Ag4Au2TaNbS8 in P-4m2, (001) biaxial strain, ε = -3% / LDA / calculated E_gap 0.96 eV
Rb5NaSOTe in P4mm / PBEsol / min. optical phonon freq. at Γ (imag. as negative) 34.78 cm^-1
Ba3Sr2CaSi2Cl4 in C2 / r2SCAN / formation energy per atom -1.65 eV per atom
NbWB2 in Pmc21 / PET-OMat-S (machine-learned potential) / mean atomic volume 11.0 Å3/atom
Na4Ni5Pd in Cm / SOGGA / total magnetic moment per atom 0.19 μB per atom
BaGa2As2 in R-3m / PET-OMat-S (machine-learned potential) / bulk modulus B 47 GPa
cubic antiperovskite Ca3SiO / BEEF-vdW (remark: doubtful: the gap is so narrow that the bands may be crossed or inverted) / calculated E_gap 0.06 eV [expt.: Ca3SiO (Pnma): band gap = 0.87 eV (powder, diffuse reflectance)]
Ca4Sn2Te3Se3 in C2/m / PET-OMat-S (machine-learned potential) / polycrystalline transverse sound velocity 2.287 km s⁻¹ / θ_D from elastic constants 242.9 K
NbMoSi4 in C2/m, at 3 GPa / AM05 / electronic DOS in a window of about ±0.2 eV centered on the Fermi energy 0.280 states/eV per atom
CsRbTe in F-43m / LMBJ / average electron effective mass 0.42 m₀
antiperovskite Sr3SnO in Pm-3m, +1.2% biaxial strain in the (001) plane / N12 / strain energy E_s 2.024 meV atom⁻¹ / mean in-plane stress (negative in compression) 1.154 GPa
TaMoSi2C4 in P3m1, at 4 GPa / PET-OMAD-S (machine-learned potential) / mean atomic volume 11.6 Å3/atom